DFT results

PBEsol run on Na2TlPO4 in I-42m finished: cell volume per atom = 14.4 A^3/atom
MS-PBEl run on Cu3As in Pm-3n finished: cell volume per atom = 12.9 A^3/atom; vs observed: Cu3As (P-3c1): volume = 13.48 Å³/atom (diffraction)
TASK run on C14H8Hg2I4S6 in P-1, biaxial ε∥ = +1.5%, (001) plane finished: calculated Eg^dir = 2.459 eV
GFN1-xTB (tight binding) run on zirconium trisulphide (ZrS3) in Cmcm, under 3 GPa pressure (remark: doubtful: it relaxed to a cell whose proportions differ from the given one's by over 8%) finished: calculated Eg^dir = 0.912 eV; vs observed: ZrS3 (ZrSe3 type, P21/m) at ambient pressure: smallest direct gap = 2.57 eV (single crystal, E perpendicular to b, optical absorption)